Crystal & Space group & System & measured & Functional & Remark & net magnetization [μB/atom] \\
\hline
Zn2TiMnO6 & No. 123 & cell parameters taken from Cd2TiMnO6 & - & PBE+U & - & 0.32 \\
VWSe4 & - & sheet, +4% biaxial strain in its plane & - & DFT-PBEsol & - & 0.00 \\
HfTiV2O8 & P2 & -0.8% biaxial strain in the (001) plane & - & DFT-PBE & - & 0.17 \\
KIn2CrF10 & No. 51 & - & - & PBE+U & - & 0.00 \\
Zr3Co8Al & No. 160 & - & - & DFT-PBE & doubtful & 0.43 \\
MnCoPt3Pd3 & No. 115 & uniaxial strain ε = -3.6% along [001] & - & RPBE & - & 0.96 \\
CdCoSe2 & Cm & - & - & DFT-PBEsol & - & 0.00 \\
BaPbV2Se6 & No. 187 & under 2 GPa & - & DFT-PBEsol & - & 0.16 \\
CoNi2TeO6 & No. 146 & shear strain of +1.5% between the [11-20] and [0001] directions & - & DFT-PBE & - & 0.30 \\
vanadium dibromide (VBr2) & No. 164 & cell parameters taken from VI2 & - & PBE+U & - & 1.00 \\
FeNi3B2 & Fmm2 & +1% uniaxial strain along [010] & - & DFT-PBEsol & not the ground state & 0.32 \\
BiVAl2O6 & No. 146 & - & - & hybrid DFT (HSE06) & - & 0.20 \\
BaMnSb2 & No. 139 & under 4 GPa & - & WC & - & 0.00 \\
BaSrRu2O6 & No. 123 & - & - & RPBE & - & 0.36 \\
TaCrMoC3 & P3m1 & -2% biaxial strain in the (0001) plane & - & DFT-PBEsol & - & 0.24 \\
BiVBr6 & - & sheet, +1% uniaxial strain along a shortest lattice vector & - & DFT-PBE & - & 0.25 \\
La2FeAlO6 & No. 148 & (0001) in-plane biaxial strain of -0.8% & - & DFT-PBE & - & 0.50 \\
BaMn2Sb2 & I4/mmm & - & - & DFT (LDA) & not the ground state & 1.35 \\
Fe2Co3Ni3 & No. 99 & - & - & DFT-PBEsol & - & 1.49 \\
TiReTe4 & No. 187 & under 3 GPa & - & rVV10 & - & 0.05 \\
Fe3Co2Ni & No. 65 & - & - & DFT-PBE & - & 2.05 \\
RbMnSb & No. 129 & (001) in-plane biaxial strain of +3% & - & DFT-PBE & - & 0.00 \\
PdPtNi2 & No. 99 & cell parameters taken from CoPtNi2 & - & rSCAN & - & 0.49 \\
MnRh & Pm-3m & - & - & DFT-PBE & - & 2.05 \\
SbVS4 & No. 156 & ε_biax = -3% in the (0001) plane, all other strains zero & - & PBE+D3(BJ) & - & 0.16 \\
VPtS2Se2 & - & 2D sheet & - & r²SCAN+rVV10 & - & 0.17 \\
LiRu3S6 & No. 164 & - & - & PBE+D3(BJ) & - & 0.07 \\
MnPtSb & No. 216 & - & net moment = 1.37 μB/atom (at 2 K, by SQUID magnetometry, on a single crystal) & DFT-PBEsol & - & 1.34 \\
ScFeGe & No. 189 & +1.6% axial strain along [0001] at fixed cross-section & - & DFT-PBE & - & 0.62 \\
VSn3S7Se & No. 156 & - & - & DFT (LDA) & - & 0.09 \\
VGa3 & No. 223 & - & - & DFT-PBEsol & not the ground state; doubtful & 0.55 \\
hcp cobalt metal & - & - & saturation moment per atom = 1.74 μB (hcp, bulk) & DFT-PBE & - & 1.58 \\